DFT (PBEsol) gives Cd2Bi2O7 (Fd-3m) a volume of 13.9 Å³/atom.
DFT (PBEsol) predicts that GeSi<sub>2</sub> (I-4m2, tetragonal) has a volume of 21.0 Å³/atom.
DFT (PBEsol) predicts that the magnesium zinc telluride Mg<sub>5</sub>ZnTe<sub>6</sub> (P31m, trigonal) has a volume of 32.4 Å³/atom.
DFT (PBEsol) predicts that intermetallic Cd<sub>2</sub>MgPb (P6<sub>3</sub>/mmc, hexagonal) has a volume of 25.8 Å³/atom.
DFT (PBEsol) predicts that titanium aluminide (TiAl) (P-6m2, hexagonal) ((11-20) plane strained biaxially by -1.6%) has a volume of 16.3 Å³/atom.
SevenNet-l3i5 (machine-learned potential) predicts that sphalerite zinc selenide has a volume of 23.6 Å³/atom. Experiment gives ZnSe (F-43m) a volume of 22.55 Å³/atom (diffraction).
PET-MAD-S 1.6+D3(BJ) (machine-learned potential) gives Cs2LiInCl6 (P4/mmm) (+2.4% uniaxial strain along [110]) a volume of 28.1 Å³/atom. Experimentally, unstrained Cs2LiInCl6 (R-3m) has a volume of 28.02 Å³/atom (diffraction).
DFT (PBE) predicts that B<sub>2</sub>AlP<sub>2</sub>As (P3m1, trigonal) has a volume of 15.4 Å³/atom.